Computed values

DFT-PBEsol run on SnPo (space group F-43m) finished: density of states within about 0.2 eV of the Fermi level = 0.366 states/eV per atom, mean Fermi velocity = 4.620 10⁵ m/s, elastic constant C11 = 22.81 GPa, elastic constant C12 = 26.16 GPa, elastic constant C44 = -11.43 GPa
DFT-r2SCAN run on WZrSi (space group Fmmm, orthorhombic) finished: density = 10.30 g/cm³, mean distance to the nearest neighbour = 2.623 Å, lattice constant a = 5.131 Å, lattice constant b = 8.453 Å, lattice constant c = 9.019 Å, mean distance from the Zr site to its 15 nearest neighbours = 3.038 Å
DFT-HSE06 run on Si3GeSn2 (space group I-4m2, tetragonal) finished: calculated smallest direct gap = 0.917 eV
EAM (force field) run on Cu2Pt3 (space group R-3m, rhombohedral), at 8 GPa finished: volume = 12.9 Å³/atom
DFT-HSE06 run on VLi3Te4 (space group P-43m, cubic) finished: calculated band gap = 1.84 eV
DFT-r2SCAN run on In2AgCa3 (space group P4/mmm, tetragonal) finished: volume = 27.3 Å³/atom
PET-OMAD-S (machine-learned potential) run on AlGa2N2Sb (space group Cm, monoclinic) finished: volume = 15.3 Å³/atom
DFT-PBEsol run on SrBa2NP (space group P4/mmm, tetragonal) finished: formation energy = -0.73 eV/atom
BEEF-vdW run on Mg7In (space group P-6m2) finished: bulk modulus = 37 GPa
PET-OMAD-S (machine-learned potential) run on AlMoNb2 (space group P4_2/mmc, tetragonal) (remark: without LO-TO splitting) finished: highest zone-center phonon frequency = 314 cm-1
DFT-r2SCAN run on KNaCu2Se2 (space group P-3m1), -3% biaxial strain in the (0001) plane, other dimensions held (remark: without LO-TO splitting) finished: highest zone-center phonon frequency = 246 cm-1
optB86b-vdW run on As2SSe2 (space group R-3m, rhombohedral) finished: mean electron effective mass = 0.12 m_e
PBEsol+SOC run on Cd2NaCsSb2 (space group P-3m1, trigonal) finished: density of states within about 0.2 eV of the Fermi level = 0.035 states/eV per atom
HSE12s+SOC run on ordered Ta0.5Nb1.5Se (space group P4mm, tetragonal), +3% biaxial strain in the (001) plane, other dimensions held finished: calculated band gap = 0.00 eV
DFT-r2SCAN run on Sc4S7O (space group Cm, monoclinic) finished: density = 3.116 g/cm³, mean distance to the nearest neighbour = 2.301 Å, lattice constant a = 15.95 Å, lattice constant b = 3.828 Å, lattice constant c = 8.419 Å, β of the conventional cell = 119.4 °
r²SCAN+D3(BJ)-ATM run on NaK2RbBr4 (space group P2/m, monoclinic), +3% biaxial strain in the (001) plane finished: lowest optical phonon at the zone centre (negative if imaginary) = 36.86 cm⁻¹, mean electronic relative permittivity = 2.494, long-wavelength refractive index (mean over directions) = 1.579
DFT-PBEsol run on Al2Ru (space group Cmcm, orthorhombic) finished: transverse speed of sound in a polycrystal = 3.916 km/s, elastic Debye temperature = 541.9 K; vs observed: Al2Ru (orthorhombic TiSi2 type, Fddd): Debye temperature = 520 K (ceramic, from elastic constants, ultrasonic pulse echo)
DFT-r2SCAN run on HfNbInAl (space group P4mm) finished: formation energy = -0.27 eV/atom
r²SCAN+D3(BJ)-ATM run on VSr3PO8 (space group R3m, rhombohedral), at 2.5 GPa finished: calculated band gap = 4.32 eV
PET-OMat-S (machine-learned potential) run on GaCoGe (space group P4/nmm, tetragonal) finished: volume = 14.6 Å³/atom
DFT-r2SCAN run on SnCa2GeSe4 (space group P2/m, monoclinic), -0.75% biaxial strain in the (001) plane finished: longest distance from Ca to its first shell of neighbours = 2.993 Å, strain normal to the (001) plane = 0.647 %
DFT-PBEsol run on Zn4CdS4Se (space group R3m, rhombohedral) finished: formation energy = -0.73 eV/atom
DFT-r2SCAN run on fergusonite YNbO4 (space group C2/c) finished: shear modulus (Hill average) = 64.81 GPa, Young's modulus (Hill average) = 170.3 GPa, highest zone-centre vibration of the computed cell = 812.1 cm⁻¹, Poisson's ratio (Hill average) = 0.314, longitudinal speed of sound in a polycrystal = 6.571 km/s, transverse speed of sound in a polycrystal = 3.424 km/s
DFT-r2SCAN run on Ba4SiP (space group P4/mmm, tetragonal) finished: resistivity times mean free path, ρλ (along c) = 40.12 10⁻¹⁶ Ω m²
SCAN run on B6Ge (space group R-3m) finished: density of states within about 0.4 eV of the Fermi level = 0.113 states/eV per atom
DFT (LDA) run on ScTaN2 (space group P63/mmc) finished: volume = 10.3 Å³/atom
DFT-HSE06 run on ordered Mg0.8Zn0.2Se (space group R3m, rhombohedral), +3% uniaxial strain along [1-100], other dimensions held finished: calculated band gap = 2.79 eV
r²SCAN-L run on AlTaN (space group P4/nmm, tetragonal) finished: density of states within about 0.2 eV of the Fermi level = 0.412 states/eV per atom
DFT-HSE06 run on Mg4PAsI2 (space group P2/m, monoclinic) finished: transverse speed of sound in a polycrystal = 2.396 km/s, elastic Debye temperature = 274.8 K
DFT-r2SCAN run on weberite-type TaLa3O7, +1% uniaxial strain along [100] finished: lattice constant a = 11.31 Å, lattice constant b = 7.547 Å, lattice constant c = 7.750 Å, density = 7.125 g/cm³, mean distance to the nearest neighbour = 2.162 Å, shortest distance from Ta to its first shell of neighbours = 1.995 Å
DSH run on SnIr3Ti3Li3Si2 (space group Imm2, orthorhombic) finished: calculated band gap = 1.80 eV
DFT-r2SCAN run on Al5PdY (space group P4/mmm, tetragonal) finished: volume = 18.2 Å³/atom